Q: What does HSE06 hybrid DFT give for the Rh-Co compound Rh5Co (P-3m1, #164) (-0.5% (0001) biaxial strain)?
A: The DOS within ~0.2 eV of EF is 0.729 states/eV per atom, the spin polarisation near the Fermi level is -13.59 % and the largest atomic spin magnetic moment is 2.318 μB.

Q: What does SevenNet-0 (machine-learned potential) give for PtCo5Ni4 (P3m1)?
A: The second-order elastic constant C44 is 62.44 GPa, the ν_VRH is 0.339, the vL (polycrystal) is 5.421 km/s, the transverse acoustic velocity vT in polycrystalline form is 2.678 km/s and the elastic-constant Debye temperature TD is 394.8 K.

Task: estimate the GAM result for Ce2S2Cl5 (Cmmm, #65).
Answer: DOS within ~0.2 eV of EF 1.169 states/eV per atom and largest atomic spin magnetic moment 0.000 μB

Task: estimate the GGA-PBEsol result for MgRh2Zn3Si2 (magnesium rhodium zinc silicide) (P3m1, #156).
Answer: cell volume per atom 14.7 Å3/atom

Task: estimate the r2SCAN+SOC result for CoCu (R-3m) (at 10 GPa).
Answer: DOS within ~0.2 eV of EF 0.548 states/eV per atom, largest atomic spin magnetic moment 1.828 μB and maximum magnitude of the site-projected orbital moment 0.061 μB

Q: What does AK13 give for Pb2HgZn2Se5 (lead mercury zinc selenide) (R3m, #160)?
A: The orientationally averaged effective hole mass (harmonic average) is 0.498 m₀.

Task: estimate the GGA-PBEsol result for CdLaAu2Zn2 (P-3m1) (remark: doubtful: it relaxed to a cell whose proportions differ from the given one's by over 8%).
Answer: DOS within ~0.2 eV of EF 0.541 states/eV per atom, G_Hill 25.94 GPa, VRH Young's modulus 71.13 GPa, second-order elastic constant C11 154.7 GPa, second-order elastic constant C12 82.82 GPa and second-order elastic constant C13 68.76 GPa

Task: estimate the mBEEF result for TaMoSi2C4 (P3m1, #156).
Answer: formation enthalpy 0.20 eV/atom

Task: estimate the GGA-PBEsol result for ZnLuAlS4 (zinc lutetium aluminum sulfide) (I-4, #82).
Answer: density 4.488 g/cm^3, average distance from each atom to its closest neighbor 2.313 angstrom, a 6.135 angstrom, length of lattice vector c 7.776 angstrom and ⟨dNN⟩ (S site, 3-fold coordination) 2.396 angstrom

Task: estimate the r2SCANh result for C6F6 (P21/c, #14).
Answer: calculated VBM–CBM gap 4.43 eV
In experiments on C6F6 (fluorographene), the optical gap is 3.1 eV (fluorinated graphene paper, approximate, optical transmission).

Task: estimate the MACE-MPA-0 (machine-learned potential) result for Mg2SbAs3 (Cmc21).
Answer: cell volume per atom 28.6 Å3/atom

Q: What does rev-vdW-DF2 give for CH4 (I-43m, #217)?
A: The calculated minimum direct energy gap is 7.687 eV.

Task: estimate the rVV10+U result for C6H23N3NiO7Se (P-1, #2).
Answer: total magnetic moment per atom 0.05 Bohr magnetons per atom

Task: estimate the WC result for the Fe-Ni-Pb compound Fe2NiPb (P4/mmm, #123).
Answer: calculated VBM–CBM gap 0.00 eV

Q: What does HSE06 hybrid DFT give for MnGeO3 (C2/c, #15) (opposite spins on successive (001) layers)?
A: The total magnetic moment per atom is 0.00 Bohr magnetons per atom.

Task: estimate the GGA-PBEsol result for B4N2PAs (Cm, #8).
Answer: cell volume per atom 10.1 Å3/atom

Q: What does GGA-PBEsol give for Nb3CrC3 (niobium chromium carbide) (R3m, #160)?
A: The formation enthalpy is -0.53 eV/atom.

Q: What does r2SCAN meta-GGA give for CuTa2O6 (P-421m)?
A: The calculated VBM–CBM gap is 0.56 eV.
When CuTa2O6 (phase not stated) is measured, the band gap is 2.4 eV.

Q: What does HSE06 hybrid DFT give for Hg2Zn5S7 (mercury zinc sulfide) (I-4m2, #119)?
A: The incompressibility is 70 GPa.

Task: estimate the MS0 result for Mg3OSe2 (Immm, #71).
Answer: formation enthalpy -1.58 eV/atom

Task: estimate the r2SCAN meta-GGA result for Li6TaBiO8 (lithium tantalum bismuth oxide) (Fmm2, #42) (-3% [010] uniaxial strain, lateral dimensions fixed).
Answer: average electron effective mass 1.13 m₀

Q: What does PET-OMAD-S (machine-learned potential) give for Zn2TiTe4 (I-42m)?
A: The formation enthalpy is -0.33 eV/atom.

Q: What does PET-OMat-S (machine-learned potential) give for the Nb-Ga-Al compound Nb4Ga3Al (Pmm2, #25)?
A: The G_Hill is 68.24 GPa, the VRH Young's modulus is 176.9 GPa, the ν_VRH is 0.296, the vL (polycrystal) is 5.612 km/s, the transverse acoustic velocity vT in polycrystalline form is 3.019 km/s and the elastic-constant Debye temperature TD is 391.4 K.

Q: What does GGA-PBEsol give for Cu2ZnSi2 (copper zinc silicide) (C2/m, #12) (+1% (001) biaxial strain)?
A: The DOS within ~0.2 eV of EF is 0.296 states/eV per atom and the ⟨σ∥⟩ (tension positive) is 1.170 GPa.

Q: What does r2SCAN+rVV10 give for Ir2PtNiSi4 (iridium platinum nickel silicide) (Amm2, #38)?
A: The DOS within ~0.2 eV of EF is 0.275 states/eV per atom.

Q: What does GGA-PBEsol give for the Mn-Fe-Al compound Mn2Fe5Al (I4/mmm, #139)?
A: The incompressibility is 212 GPa.

Task: estimate the GGA-PBEsol result for LiVTe2 (lithium vanadium telluride) (P63/mmc, #194).
Answer: elastic-constant Debye temperature TD 285.2 K

Q: What does HSE06+D3 give for C26H8Br2F14N2O4 (P-1, #2) (0.5 GPa)?
A: The a is 5.281 angstrom, the lattice constant b is 10.95 angstrom, the length of lattice vector c is 11.30 angstrom, the density is 2.213 g/cm^3, the average distance from each atom to its closest neighbor is 1.287 angstrom and the minimum first-shell distance around Br is 1.881 angstrom.

Q: What does PET-OMat-S (machine-learned potential) give for CoRh3Sb4S4 (R3)?
A: The cell volume per atom is 18.3 Å3/atom.

Task: estimate the GGA-PBEsol result for ZnTe (zinc telluride) (P63/mmc, #194) (4 GPa).
Answer: cell volume per atom 25.7 Å3/atom
In experiments on ZnTe (F-43m) at ambient pressure, the volume is 28.08 Å³/atom (diffraction).

Task: estimate the r2SCAN meta-GGA result for HgZn3Se4 (mercury zinc selenide) (I-42m, #121).
Answer: cell volume per atom 24.1 Å3/atom

Task: estimate the HSE06 hybrid DFT result for SrMgZnF6 (strontium magnesium zinc fluoride) (P312, #149) (-1% (0001) biaxial strain).
Answer: strain perpendicular to the (0001) plane 1.251 %